Simulation summary

DFT-PBEsol gives O6PPb2Sc in No. 123 a formation energy per atom of -1.90 eV per atom.
DFT (r2SCAN) gives Ti4Ni2Si3Ge in Amm2 a V/N of 14.0 A^3/atom.
DD-PBE0 predicts that O8Pb3Sb2 in No. 12 (+3% biaxial strain in the (001) plane) has a calculated lowest direct bandgap of 3.469 eV.
CAM-B3LYP predicts that Mg2O3Se2Zn3 in No. 1 has a calculated lowest direct bandgap of 4.969 eV.
DFT (r2SCAN) predicts that FeO4Rh in No. 44 has a DOS near EF (about ±0.4 eV) of 0.375 states/eV per atom, a spin polarisation in the vicinity of the Fermi level of -6.75 % and a largest atomic spin magnetic moment of 1.609 Bohr magnetons.
MS-B86bl gives 75R-CSi a V/N of 10.5 A^3/atom. When CSi (R3m) is measured, the volume is 10.36 Å³/atom (diffraction).
r²SCAN+D3(BJ)-ATM+SOC predicts that fergusonite LaNbO4 in No. 15 (+0.75% shear strain between [100] and [010]) has a hole effective mass (harmonic mean over directions) of 1.838 m₀.
DFT (r2SCAN) predicts that Li2S6SiTl2 in No. 9 has a hole effective mass (harmonic mean over directions) of 1.127 m₀.
hybrid DFT (HSE06) gives CSi4Sn in No. 156 a DOS near EF (about ±0.4 eV) of 0.151 states/eV per atom.
DFT (LDA) predicts that Al4NiSi2Y in No. 166 (remark: doubtful: it includes the strain energy of another functional's geometry) has a formation energy per atom of -0.48 eV per atom.
DFT (r2SCAN) gives ordered Sc4CNSe1.5S0.5 in No. 12 (-4.5% biaxial strain in the (001) plane, other dimensions held) a calculated electronic band gap of 0.00 eV.
hybrid DFT (HSE06) gives delafossite CuO2Sc in No. 166 (+1.5% biaxial strain in the (11-20) plane) a calculated lowest direct bandgap of 3.724 eV, a total energy per atom referenced to zero strain of 5.553 meV/atom and a mean in-plane stress (negative in compression) of 4.871 GPa. In the lab, unstrained CuO2Sc (3-layer polytype, R-3m) shows an optical gap of 3.88 eV (powder, UV-vis absorption spectra).
EAM (force field) gives Ag4Co3Cu5 in No. 156 a minimum optical phonon frequency ω_min at the Γ point (imaginary modes negative) of 22.21 cm-1.
rMS-RPBEl gives As2B7InP6 in No. 156 a DOS near EF (about ±0.4 eV) of 0.107 states/eV per atom.
r²SCAN+rVV10 predicts that Bi2Ge2S5 in No. 164 (-1.2% biaxial strain in the (0001) plane) has an absorption edge at α = 10 μm⁻¹ of 1.535 eV, a 589 nm reflectivity of 52.26 %, an index of refraction n for 589 nm light of 5.400, an extinction coefficient k at 589 nm of 2.070, an index of refraction n for 193 nm light of 0.877 and an extinction coefficient k at 193 nm of 1.784.
DFT (r2SCAN) gives CsLaSTe in No. 160 (-3.6% biaxial strain in the (0001) plane, other dimensions held) a calculated lowest direct bandgap of 2.120 eV.